First-principles data

## CdNa4As2 (R-3m), (11-20) slab, 12.8 Å film
HISS results
ionization potential: 4.09 eV

## AlGa3In2N6 (R3), C replacing N (C_N) (site 4 of 4), 1 in 12
DFT-r2SCAN results
net spin moment of the cell: 0.997 μB
largest spin moment on one atom: 0.299 μB

## Pd6Y2Sb3 (P-62m)
MACE-MPA-0 (machine-learned potential) results
volume: 20.7 Å³/atom

## Ir3Sc3Ge2Si (P31m), neutral Sc-on-Ir antisite defect (Sc_Ir), 27-atom cell
DFT-PBEsol results
density of states within about 0.4 eV of the Fermi level: 0.332 states/eV per atom

## Cr2ReO6 (P4_2/mnm), (1 0 1) slab, 8.0 Å film
DFT-PBEsol results
work function: 4.43 eV

## ZnP2 (Pna2_1), Sn replacing P (Sn_P) (site 1 of 2), 1 in 16
DFT-HSE06 results
remark: doubtful
calculated widest gap near the Fermi level: 0.959 eV
net spin moment of the cell: 0.000 μB
largest spin moment on one atom: 0.000 μB
experimental value: undoped ZnP2 (P41212): band gap 2.14 eV (300 K, indirect absorption edge)

## Zr2Ti4MoN7 (C2/m)
PET-MAD-S 1.6 (machine-learned potential) results
formation energy: -1.71 eV/atom

## U2RuC2 (I4/mmm)
DFT-PBEsol results
magnetic moment: 0.08 μB/atom